First-principles data

We ran r2SCAN on lithium hexafluorotitanate (P42/mnm) and found that its magnetic moment is 0.00 μB/atom.
We ran r2SCAN on the (001) ZrCuSiP surface (P4/nmm) and found that its E_ad (intact NH3, r2SCAN) is -0.66 eV.
When BaNbAsO5 (Pnma) is calculated with r2SCAN, the magnetic moment is 0.00 μB/atom.
When ZnTe with 10^19.66 phosphorus dopant atoms per cubic centimetre, synthesized at 1000 °C with the anion share set to 0.22 is calculated with r²SCAN, the log10 p (cm^-3) is 19.66, the acceptor depth is 0.0447 eV, the log10 of the solubility limit in cm⁻³ is 20.43 and the μ − μ_sat is -0.442 eV.
We ran r2SCAN on CaNi2Si2 (I4/mmm) and found that its magnetic moment is 0.00 μB/atom.
We ran r2SCAN on Ti6N7 (Cmmm) and found that its mass density is 4.30 g/cm^3, its E_coh is 6.40 eV atom⁻¹ and its density of states at the Fermi level is 0.271 per eV per atom.
When melilite-type Ba2ZnGe2O7 is calculated with r²SCAN+U, scaled to measurement, the r²SCAN+U emission energy E_em of Mn²⁺ is 2.34 eV.
When lanthanum trihydride (Fm-3m) is calculated with r²SCAN+rVV10, the volume is 10.7 Å^3/atom.
When HoCu4Cd (F-43m) is calculated with r2SCAN, the volume is 15.1 Å^3/atom. When HoCu4Cd (F-43m) is measured, the volume is 15.75 Å³/atom (diffraction).
We ran r2SCAN on the (111) surface of Os2TaAl (Fm-3m) and found that its surface energy is 3.75 J m⁻².
When Li2GeO3 (C2/m) is calculated with r2SCAN, the ionisation energy of a hydrogen-like donor is 55.85 meV, the effective donor Bohr radius a_D is 9.3 angstrom and the static dielectric constant for point-charge screening is 13.8.
When Si, doped with 10^18 cm⁻³ In and 10^19.8 cm⁻³ Sb, grown at 900 °C is calculated with r²SCAN, the log10 p (cm^-3) is 7.100, the log₁₀(compensating charge density/cm⁻³) is 19.8, the log10 of the solubility limit in cm⁻³ is 14.56 and the μ − μ_sat is 0.402 eV.